Computed values

Be2BrN2Y (P-6m2), neutral vacancy on the yttrium sublattice (VY), 24-atom cell by r2SCAN (remark: doubtful) → mean density of states in a window of roughly ±0.4 eV centred on EF 0.369 states/eV per atom
In2Pt, thin (111)-oriented layer, about 15 Å thick, with Al for the outermost In by PBEsol → vacuum work function 4.35 eV
Al3GaN4 (P-43m) by GW (G₀W₀@PBE) → computed VBM–CBM gap 4.72 eV; vs experimental value: Al0.75Ga0.25N (alloy, wurtzite, P63mc): band gap = 5.25 eV (film, 300 K, deep-UV photoluminescence)
NiO2, neutral O vacancy in a sheet, under -1.5% of biaxial strain in its plane, 36-atom cell by PBEsol (remark: doubtful) → E_vac − E_VBM 7.85 eV
PbSSeSn (P3m1), phosphorus substitutional on selenium (PSe), 1 in 9 by rev-vdW-DF2 → mean density of states in a window of roughly ±0.4 eV centred on EF 0.130 states/eV per atom
Hf5N6Ti (P-3m1), tantalum substitutional on hafnium (TaHf) (site 2 of 3), 1 in 20 by PBEsol → mean density of states in a window of roughly ±0.4 eV centred on EF 0.329 states/eV per atom
CdS8Zn7 (P3m1), lithium substitutional on cadmium (LiCd), 1 in 4 by r2SCAN → unit-cell parameter a 3.825 Å, lattice parameter c 25.30 Å, average distance from the dopant site to its 4 nearest neighbors 2.360 Å, change in average atomic volume -1.027 %
Ge4N4OS (Cm), neutral vacancy on the germanium sublattice (VGe) (4-fold site), 30-atom cell, from the pure elements by PET-OMat-S (machine-learned potential) → ΔEf 9.32 eV
Cs2AgAlCl6 (Fm-3m), neutral Ag vacancy, 40-atom cell by PBEsol → average outward movement of the atoms coordinating the defect site 0.102 Å, largest displacement of a host atom 0.102 Å
Sb2Se2Te (R3m), sheet, 3 layers by optB88-vdW (remark: doubtful: it includes the strain energy of another functional's geometry) → cleavage energy Ecl 0.41 J/m²
NW (P63mc), (10-10) slab, 5.0 Å film by PBEsol → vacuum work function 5.00 eV; vs experimental value: NW (phase not stated): work function = 5 eV (capacitor top electrode material)
SSe7TiZr3 (P3m1), neutral vacancy on the zirconium sublattice (VZr) (site 2 of 3), 36-atom cell by PBE+D3(BJ) → mean density of states in a window of roughly ±0.4 eV centred on EF 0.437 states/eV per atom